Computed values

cubic perovskite BaZrO3, +3% (001) biaxial strain, out-of-plane dimension fixed by RPBE -> calculated minimum direct band gap 3.239 eV; vs observed: unstrained BaZrO3 (cubic perovskite, Pm-3m): smallest direct gap = 4.86 eV (UV-visible transmittance)
β-Si3N4 by rSCAN -> calculated minimum direct band gap 5.120 eV; vs observed: Si3N4 (cubic spinel, Fd-3m): band gap = 4.8 eV (powder, soft X-ray absorption and emission spectroscopy)
AlB3N4 [Pmm2], external pressure of 2 GPa by PBE+D3(BJ) -> calculated minimum direct band gap 2.695 eV
Ba3Ti2SnO9 [Cmmm], under uniaxial strain of +2.4% in the [100] direction, other dimensions fixed by optB88-vdW -> calculated minimum direct band gap 2.320 eV
19H-SiC, uniaxially strained by +1.5% along [0001] by HSE06@PBE -> calculated minimum direct band gap 4.144 eV; vs observed: unstrained SiC (3C, F-43m): smallest direct gap = 6.0 eV (298 K)
GaAl2InO6 [Cm], +1% isotropic strain within the (001) plane by HSE06@PBE -> calculated minimum direct band gap 3.778 eV
InAuS3 [C2/c], +1.2% biaxial strain in the (100) plane by r2SCAN -> calculated minimum direct band gap 0.800 eV
2H-CuAlO2 [P63/mmc], at 15 GPa by PBEsol -> calculated minimum direct band gap 2.433 eV